With BLYP, we obtain for hexagonal Ba3N (No. 193) a density of states within about 0.4 eV of the Fermi level of 0.661 states/eV per atom.
Calculations on the (010) surface of orthorhombic bismuth sulfoiodide (No. 62) (8.3 Å film) with PBEsol yield a surface energy of 0.37 J/m2.
Calculations on Te substituting for S in NbPbS2 (P63/mmc) (1 in 16) with PBE yield a density of states within about 0.4 eV of the Fermi level of 0.342 states/eV per atom.
Calculations on the (010) surface of orthorhombic PdNiGe2 (No. 26) (6.0 Å film) with PET-OMat-S (machine-learned potential) yield a surface energy of 1.26 J/m2.
Calculations on NaCl-type scandium bismuthide with PET-MAD-S 1.6 (machine-learned potential) yield a formation energy of -0.86 eV/atom.
Calculations on a Va_Se^0 center (next to 3 Ta) in hexagonal VTaSe4 (No. 187) (24-atom cell, from the pure elements) with PBE+D3(BJ) yield a formation energy of 2.69 eV.
In experiments on CdSnP2 (I-42d), the band gap is 1.17 eV. With HSE06@PBE, we obtain for chalcopyrite CdSnP2 (I-42d) a calculated band gap of 0.87 eV.
With PBE, we obtain for the (001) surface of monoclinic Ni3Sn4 (No. 12) (10.2 Å film) a surface energy of 0.86 J/m2.
With r2SCAN, we obtain for the (110) surface of SnGe (F-43m) (6.5 Å film, hydrogen-capped) an ionization potential of 4.76 eV.
With PBE+D3(BJ), we obtain for orthorhombic Al3GaSb3Bi (No. 25) a hole mass (harmonic mean over directions) of 0.100 m_e.
Calculations on the (110) surface of Heusler LiPd2Ge (Fm-3m) (4.2 Å film) with r2SCAN yield a work function of 4.02 eV.
With PET-OMat-S (machine-learned potential), we obtain for monoclinic BiInSb2Te6 (No. 8) (remark: doubtful: it includes the strain energy of another functional's geometry) a formation energy of -0.16 eV/atom.
Experimentally, bulk PbBr2 (Pnma) has a band gap of 4.1 eV (8 K, two-photon excitation spectroscopy). With HSE06@PBE, we obtain for a two-dimensional structure of orthorhombic lead bromide (No. 64) (2 layers) a calculated band gap of 3.47 eV.
With LDA, we obtain for a two-dimensional structure of tetragonal PbSnO2 (No. 129) (1 layer) (remark: doubtful) an ionization potential of 4.54 eV.
With PBE, we obtain for a two-dimensional structure of rhombohedral Sn3S2Se4 (No. 146) (2 layers) a hole mass (harmonic mean over directions) of 0.420 m_e.
With PBE+D3(BJ), we obtain for a two-dimensional structure of monoclinic NbW2S4Se2 (No. 8) (1 layer) a mean distance to the nearest neighbour of 2.445 Å, a height between the outermost atoms of 3.306 Å, a lattice constant a of 3.265 Å and a lattice constant b of 16.95 Å.
Experimentally, undoped Cu2PbO2 (C2/c) has a band gap of 1.7 eV (powder, optical measurement). Calculations on Zn substituting for Cu (site 2 of 2) in Cu2PbO2 (C2/c) (12.5% Zn) with PBE yield a calculated widest gap near the Fermi level of 0.434 eV and a calculated gap between filled and empty levels of 0.000 eV.
Calculations on a neutral C vacancy (next to 4 Nb and 2 Ta) in TaNbC2 (Pmma) (32-atom cell, from the pure elements) with PBEsol yield a formation energy of 0.10 eV.
With r2SCAN, we obtain for the (010) surface of monoclinic sodium hydroxide (6.8 Å film) a distance between the film's outermost nuclei of 5.841 Å and a shortest distance between two atoms of 0.965 Å.
Calculations on a two-dimensional structure of molybdenum dibromide dioxide with r2SCAN yield an ionization potential of 7.33 eV.
With r2SCAN, we obtain for tetragonal Li3AgBe4P4 (No. 107) a calculated widest gap near the Fermi level of 1.216 eV and a calculated gap between filled and empty levels of 1.216 eV.
With SevenNet-l3i5 (machine-learned potential), we obtain for double perovskite LiLa2TaO6 a bulk modulus of 100 GPa.
With PET-MAD-S 1.6+D3(BJ) (machine-learned potential), we obtain for a two-dimensional structure of triclinic Re3S4Cl (No. 2) (2 layers) a cleavage energy of 0.32 J/m2.
With r2SCAN, we obtain for trigonal V2NbB2C (No. 164) a volume of 10.3 Å³/atom.